Calculated properties

CdZnSn4O10 [Amm2], +2% biaxial strain in the (010) plane; HSE06@PBE; calculated minimum vertical band gap 2.536 eV
Cs4I3Br [Im-3m, cubic], pressure: 3 GPa; PBEsol; calculated minimum vertical band gap 3.951 eV
h-BN [P63/mmc]; LDA; calculated minimum vertical band gap 3.385 eV; vs lab value: BN (hexagonal (h-BN), P63/mmc): smallest direct gap = 6.4 eV (film, 300 K, photocurrent spectroscopy)
theta-Al2O3 [C2/m, monoclinic], sheared by +1.12% between the [001] and [010] axes; vdW-DF2; calculated minimum vertical band gap 4.610 eV; vs lab value: unstrained Al2O3 (R-3c): band gap = 8.8 eV
SrAl2ZrO6 [R32, rhombohedral], pressure: 4 GPa; LAK; calculated minimum vertical band gap 4.159 eV
chalcopyrite MgSiN2; PBEsol; calculated minimum vertical band gap 3.590 eV; vs lab value: MgSiN2 (Pna21): smallest direct gap = 6.35 eV (film, optical transmittance)
cubic HfO2 [Fm-3m, cubic], pressure: 3 GPa; HSE06@PBE; calculated minimum vertical band gap 5.633 eV; vs lab value: HfO2 (monoclinic, P21/c) at ambient pressure: smallest direct gap = 5.61 eV (powder, 300 K, diffuse reflectance)
Cd2SeS [P-4m2, tetragonal]; HSEsol; calculated minimum vertical band gap 1.553 eV
LiF [Fm-3m, cubic]; LDA; calculated minimum vertical band gap 9.157 eV; vs lab value: band gap = 13.6 eV (direct)
TiO2 (anatase); GW (G0W0@PBEsol); calculated minimum vertical band gap 3.952 eV; vs lab value: smallest direct gap = 3.98 eV (anatase, experiment quoted from earlier work)
InAl3As4 [Cm, monoclinic], +1% strain applied along the [001] axis; PBEsol; calculated minimum vertical band gap 1.105 eV
bridgmanite (MgSiO3) [Pnma]; HSE06@PBE; calculated minimum vertical band gap 8.354 eV; vs lab value: MgSiO3 (enstatite, Pbca): band gap = 8.8 eV (300 K, normal-incidence specular reflectance)
Pb2ZrTiO6 [P4mm, tetragonal]; HSE06; calculated minimum vertical band gap 4.047 eV
ceria (CeO2), +2% strain applied along the [110] axis; r²SCAN; calculated minimum vertical band gap 2.215 eV; vs lab value: unstrained CeO2 (cubic fluorite, Fm-3m): smallest direct gap = 3.27 eV (powder, UV-vis absorption)
Y2Hf2O7 pyrochlore; HSE06; calculated minimum vertical band gap 4.673 eV
WMoO6 [P2_1/m, monoclinic]; HSEsol; calculated minimum vertical band gap 3.422 eV
GaAlO3 [Cm], +1.5% biaxial strain in the (001) plane; HSE06@PBE; calculated minimum vertical band gap 4.881 eV; vs lab value: GaAlO3 (alloy, R-3c): band gap = 6.45 eV (film, XPS energy-loss onset)
Li4AsH [I41/a]; HSE06@PBE; calculated minimum vertical band gap 2.040 eV
CSi9 [I-4, tetragonal]; HSE06@PBE; calculated minimum vertical band gap 1.715 eV
MgZnO2 [R3m, rhombohedral], biaxially strained by +1.5% in the (0001) plane; PBEsol; calculated minimum vertical band gap 1.515 eV; vs lab value: MgZnO2 (alloy, P63mc): band gap = 4.5 eV (film)
Al3PAs2 [P3m1, trigonal]; revPBE; calculated minimum vertical band gap 2.201 eV
SnSi4C5 [P3m1]; HSE06@PBE; calculated minimum vertical band gap 3.511 eV
CaSrZr2O6 [P4/mmm, tetragonal]; SCAN; calculated minimum vertical band gap 4.208 eV
CaZn2P2 [P-3m1, trigonal]; GW (G0W0@PBEsol); calculated minimum vertical band gap 1.757 eV
MgSnN2 [I-42d, tetragonal]; GLLB-SC; calculated minimum vertical band gap 2.443 eV; vs lab value: MgSnN2 (alloy, Fm-3m): band gap = 2.3 eV
CdZn2S3 [R3, rhombohedral], biaxially strained by +2% in the (0001) plane; PBEsol; calculated minimum vertical band gap 1.403 eV
CO2 [Ima2]; SCAN; calculated minimum vertical band gap 7.939 eV
InGa3Al2N6 [P3m1, trigonal]; GW (G0W0@PBE); calculated minimum vertical band gap 1.866 eV
CdZnSe2 [R3m, rhombohedral]; HSE06@PBE; calculated minimum vertical band gap 1.427 eV; vs lab value: CdZnSe2 (alloy, F-43m): band gap = 2.1 eV (experimental value quoted from Adachi's 2009 compilation)
4H-ZnS [P6_3mc, hexagonal], sheared by +1.5% between the [11-20] and [1-100] axes; PBEsol; calculated minimum vertical band gap 2.087 eV; vs lab value: unstrained ZnS (4H, P63mc): band gap = 3.85 eV
Mg6P3As [R-3m, rhombohedral]; PBE; calculated minimum vertical band gap 0.707 eV
SnGeS2 [Pmn2_1, orthorhombic], sheared by +3.6% between the [001] and [100] axes; PBEsol0; calculated minimum vertical band gap 2.193 eV